formula & symmetry & system & method & volume [Å³/atom] & experiment \\
\hline
BaSrY2O5 & P-1, No. 2 & under biaxial strain of -1.5% in the (001) plane & PBEsol & 16.1 & - \\
L12 TiPt3 & Pm-3m & -3% uniaxial strain along [110] & PET-OMAD-S (machine-learned potential) & 14.6 & unstrained TiPt3 (Pm-3m): volume = 14.80 Å³/atom (diffraction) \\
copper (Cu) & Im-3m, No. 229 & - & BEEF-vdW & 12.3 & Cu (Fm-3m): volume = 11.83 Å³/atom (diffraction) \\
Hg3STe2 & Imm2, No. 44 & - & PBEsol & 31.3 & - \\
Ag2MgSnSe2Te2 & C2, No. 5 & - & optPBE-vdW & 31.6 & - \\
Sn2Te3 & P1, No. 1 & - & r2SCAN & 34.6 & - \\
C18H12N2S2 & P-1, No. 2 & - & rVV10 & 10.4 & - \\
lead(II,IV) oxide (Pb3O4) & P4_2/mbc, No. 135 & ε_[110] = -1.2%, uniaxial & PET-OMat-S (machine-learned potential) & 19.6 & unstrained Pb3O4 (P42/mbc): volume = 18.20 Å³/atom (293 K, diffraction) \\